First-principles data

[r²SCAN] SrGaAl₂As in No. 156, Si_Ga, 1 in 6: a-axis length = 4.245 Å, c = 7.459 Å, average distance from the dopant site to its 4 nearest neighbors = 2.503 Å, change in average atomic volume = -0.574 %
[HSE06@PBE] CdHgZnTe₃ in No. 44, (010) surface plane, 9.0 Å film: E_vac − E_CBM = 3.7 eV
[r2SCAN+rVV10] WMoSe4 in Pmma, sheet, 4 layers: E_vac − E_CBM = 4.1 eV
[GGA-PBE] TiNbO4, (100) film, about 10 Å thick ({110} on the underlying tetragonal axes): density of states N(E) averaged over approximately E_F ± 0.2 eV = 0.451 states/eV per atom
[PW91] Al₄AsPS₃ in No. 187: density of states N(E) averaged over approximately E_F ± 0.4 eV = 0.158 states/eV per atom
[DFT-LDA] Fe₃RuZn₂Ge₂ in No. 107: magnetic moment per atom = 0.4 μB per atom
[GGA-PBE] Al₄P₃As in No. 160: lowest Γ-point phonon frequency excluding acoustic modes (imaginary reported as negative) = 70.18 cm-1
[GGA-PBEsol] Cs₂CdHgCl₆ in No. 225: frequency of the highest optical mode at Γ in the computed cell = 281.9 cm-1
[GGA-PBEsol] Ge₅SiN₈ in No. 82: calculated max. energy gap near E_F = 2.126 eV, calculated HOMO-LUMO gap = 2.126 eV
[GGA-PBE] Sr₂InSbN₄ in No. 12, (100) surface plane, 5.8 Å film: average nearest-neighbour interatomic distance = 2.292 Å, slab thickness d between the centres of the outermost atoms = 5.070 Å, shortest interatomic distance = 2.151 Å
[r²SCAN] GaAl₃SbAs₃ in No. 6: mean Sb–neighbor distance (4 nearest neighbors) = 2.613 Å, mean As–neighbor distance (4 nearest neighbors) = 2.481 Å
[r²SCAN] InAl₂BP₄ in No. 156: a-axis length = 3.774 Å, c = 12.68 Å, density = 3.223 g/cm^3, average nearest-neighbour interatomic distance = 2.254 Å, shortest interatomic distance = 1.987 Å
[PBE0@PBE] BaNCSCl in No. 11, (010) surface plane, 4.6 Å film: E_vac − E_CBM = 1.5 eV
[GGA-PBE] InGaAlAs₃ in No. 156, (11-20) surface plane, 6.2 Å film: ionization potential (IP) = 5.1 eV
[GGA-PBE] Zr3N2 in R-3c: average volume per atom = 15 A^3/atom
[PET-MAD-S 1.6 (machine-learned potential)] In₂BAs₃ in No. 156, (11-20) surface plane, 6.1 Å film: surface energy γ = 0.3 J/m^2
[DFT-LDA] calcite-type gallium orthoborate in No. 167, N_O, 16.7% N: total spin magnetic moment of the cell = 1 μ_B, largest single-site spin moment (m_max) = 0.540 μ_B
[WC] CoNi₃ in No. 194, (0001) surface plane, 8.0 Å film: density of states N(E) averaged over approximately E_F ± 0.2 eV = 1.394 states/eV per atom, spin polarisation near the Fermi level = -75.80 %, largest single-site spin moment (m_max) = 1.841 μ_B
[GGA-PBE] Sc3InO6 in R3: bulk modulus B = 168 GPa
[PBE+D3(BJ)] 2H-tantalum disulphide in No. 194: a-axis length = 3.300 Å, c = 11.74 Å [experiment: a = 3.315, c = 12.1 Å (2H(a))]
[GGA-PBEsol] Hf3Zr2N5 in C2/m, O substituting for N (site 3 of 3), 6.67% O: a-axis length = 10.64 Å, length of lattice vector b = 3.194 Å, c = 7.814 Å, average distance from the dopant site to its 6 nearest neighbors = 2.327 Å, change in average atomic volume = 0.089 %
[PBE+D3(BJ)] PdTa₂S₄Se₂ in No. 8, 2D slab, 2 layers (remark: doubtful): electron work function = 5.3 eV
[GGA-PBE] MgHg₂S₂Se in No. 156, (11-20) surface plane, 4.3 Å film: E_vac − E_CBM = 3.8 eV
[rev-vdW-DF2] CaHfNP in No. 160, (11-20) surface plane, 7.0 Å film: calculated min. direct gap = 0.962 eV
[DFT-LDA] MgCuO₂ in No. 11, N_O (site 4 of 4), 12.5% N (remark: doubtful: a missing or small moment may come from starting with too little spin, or none): total spin magnetic moment of the cell = 0.000 μ_B, largest single-site spin moment (m_max) = 0.000 μ_B
[GGA-PBEsol] NbP in P-6m2, neutral O interstitial, 36-atom cell, Nb-rich: defect formation enthalpy ΔH_f = -1.8 eV
[GGA-PBEsol] monoclinic Cr₅Te₈, Crᵢ⁰, 26-atom cell: maximum host-atom displacement Δr_max = 0.095 Å
[GGA-PBEsol] GaAlAs2 in Cm, (010) surface, 8.0 Å film: surface energy γ = 0.7 J/m^2
[GGA-PBEsol] ThCu₂Si₂ in No. 129, (100) surface plane, 8.2 Å film: density of states N(E) averaged over approximately E_F ± 0.2 eV = 0.490 states/eV per atom
[r2SCAN+rVV10] Rb₂SnBr₃Cl₃ in No. 42, Clᵢ⁰, 36-atom cell: calculated max. energy gap near E_F = 1.392 eV, calculated HOMO-LUMO gap = 0.614 eV [experiment: undoped Rb2SnBr3Cl3 (alloy, Fm-3m): optical gap = 3.14 eV (diffuse reflectance)]
[r²SCAN] Si₃Ge₂Sn in No. 156, (11-20) surface plane, 4.0 Å film, hydrogen-capped (remark: doubtful: it includes the strain energy of another functional's geometry): surface energy referenced to the bulk and molecular H₂ = 0.195 J/m^2
[HSE06@PBE] beta-gallium monoselenide in No. 194, 2D slab, 4 layers: calculated band gap E_g = 1.8 eV [experiment: GaSe (P63/mmc): band gap = 3.5 eV (film, doped, 1 layer, 77 K, scanning tunnelling spectroscopy)]